First-principles data

TaGeC₂ in P6₃mc, #186
functional: DFT (LDA)
enthalpy of formation: 0.4 eV atom⁻¹

MnS in Fm-3m
functional: DFT-PBEsol
remark: doubtful: it includes the strain energy of another functional's geometry
enthalpy of formation: -0.5 eV atom⁻¹
experimental value: MnS (cubic): formation enthalpy -214.2 kJ/mol (298 K)

ordered RbCd₀.₅Hg₀.₅F₃ in Fm-3m, #225
functional: RPBE
enthalpy of formation: -2.5 eV atom⁻¹

ordered Zn₀.₅Cd₀.₅Al₂O₄ in F-43m, #216
functional: MACE-MPA-0+D3(BJ) (machine-learned potential)
enthalpy of formation: -2.7 eV atom⁻¹

Sb2SSeI2 in Pmc21, sheet, 1 layer
functional: MACE-MPA-0+D3(BJ) (machine-learned potential)
enthalpy of formation: -0.4 eV atom⁻¹

BiSb₃Te₆ in Pm, #6, isolated sheet, layer number N = 1
functional: PBEsol+D3
remark: doubtful: it includes the strain energy of another functional's geometry
enthalpy of formation: -0.1 eV atom⁻¹

GaAlO3 in R32
functional: DFT-PBEsol
enthalpy of formation: -2.5 eV atom⁻¹

ordered Sn₀.₅Ge₀.₅ in Pmma, #51
functional: DFT-PBEsol
enthalpy of formation: 0.1 eV atom⁻¹

GaLiCs₂H₆ in P-3m1, #164
functional: PET-MAD-S 1.6 (machine-learned potential)
enthalpy of formation: -0.2 eV atom⁻¹

CaRb₂H₄ in I4/mmm, #139
functional: DFT-PBEsol
enthalpy of formation: -0.4 eV atom⁻¹

BaYbPBr in R3m
functional: PET-OMat-S (machine-learned potential)
remark: doubtful: it relaxed to a cell whose proportions differ from the given one's by over 8%
enthalpy of formation: -1.5 eV atom⁻¹

MoTaS₄ in Pm, #6
functional: PET-OMat-S (machine-learned potential)
remark: doubtful: it includes the strain energy of another functional's geometry
enthalpy of formation: -0.9 eV atom⁻¹

cristobalite-like germanium diselenide in I-42d, #122
functional: PET-OMat-S (machine-learned potential)
enthalpy of formation: -0.3 eV atom⁻¹
experimental value: GeSe2 (phase not stated): formation enthalpy -93.2 kJ/mol (298.15 K)

GaSc2BN4 in Aem2
functional: DFT-PBE
enthalpy of formation: -1.1 eV atom⁻¹

ordered PtNiSi₀.₅Ge₁.₅ in I4mm, #107
functional: PET-OMat-S (machine-learned potential)
enthalpy of formation: -0.3 eV atom⁻¹

ordered Ga₀.₄Al₀.₆P₀.₄As₀.₆ in Cm, #8
functional: DFT (LDA)
remark: doubtful: it includes the strain energy of another functional's geometry
enthalpy of formation: -0.5 eV atom⁻¹

Sn6Ge3PbSi2 in C2
functional: DFT-PBE
enthalpy of formation: 0.1 eV atom⁻¹

Ti₂PbBaO₆ in Pmm2, #25
functional: LAK
enthalpy of formation: -3.0 eV atom⁻¹

Pt₃Se₄S₂ in R3, #146, isolated sheet, layer number N = 1
functional: PBE+D3(BJ)
enthalpy of formation: -0.2 eV atom⁻¹

La₄N₂Se₃ in Pnnm, #58
functional: MACE-MPA-0 (machine-learned potential)
enthalpy of formation: -1.9 eV atom⁻¹

NbSe2 in P63/mmc
functional: PET-OMat-S (machine-learned potential)
remark: doubtful: it includes the strain energy of another functional's geometry
enthalpy of formation: -0.8 eV atom⁻¹

Co₆MgSi₄Ge₂ in P3m1, #156
functional: DFT-PBEsol
enthalpy of formation: -0.5 eV atom⁻¹

Mn₃Ge in P6₃/mmc, #194
functional: SevenNet-l3i5 (machine-learned potential)
enthalpy of formation: -0.1 eV atom⁻¹

AlSc₂YN₄ in P2/m, #10
functional: DFT-PBEsol
remark: doubtful: it includes the strain energy of another functional's geometry
enthalpy of formation: -1.7 eV atom⁻¹

CsRbNi2Cl6 in P-6m2
functional: DFT-PBEsol
enthalpy of formation: -1.2 eV atom⁻¹

bismuth telluroiodide (BiTeI) in P3m1, #156
functional: DFT (LDA)
enthalpy of formation: -0.5 eV atom⁻¹
experimental value: formation enthalpy -82.58 kJ/mol, or -0.2853 eV/atom (298 K, EMF data of Aliev and Babanly 2008)

ReCsN₂F₂ in C2/c, #15
functional: revTPSS
remark: doubtful: it includes the strain energy of another functional's geometry
enthalpy of formation: -0.9 eV atom⁻¹

IrSbTe in Pca2₁, #29
functional: PET-OMAD-S+D3(BJ) (machine-learned potential)
enthalpy of formation: -0.4 eV atom⁻¹

K2ZrF6 in C2/c
functional: DFT-PBE
remark: doubtful: it includes the strain energy of another functional's geometry
enthalpy of formation: -3.4 eV atom⁻¹

TaScB₄ in Pmmm, #47
functional: DFT-PBEsol
enthalpy of formation: -0.9 eV atom⁻¹

gallium arsenide (GaAs)
functional: PET-OMat-S (machine-learned potential)
enthalpy of formation: -0.3 eV atom⁻¹
experimental value: formation enthalpy -87.7 kJ/mol, or -0.4545 eV/atom (298 K, tin solution calorimetry)

Sc₅Y₂N₇ in R-3m, #166
functional: DFT (LDA)
remark: doubtful: it includes the strain energy of another functional's geometry
enthalpy of formation: -2.2 eV atom⁻¹